DFT-PBEsol predicts that NaBeAs in P6₃/mmc, #194 (+1% biaxial strain in the (10-10) plane) has a volume of 18.8 Å^3/atom. As measured, unstrained NaBeAs (P63/mmc) has a volume of 18.85 Å³/atom (diffraction).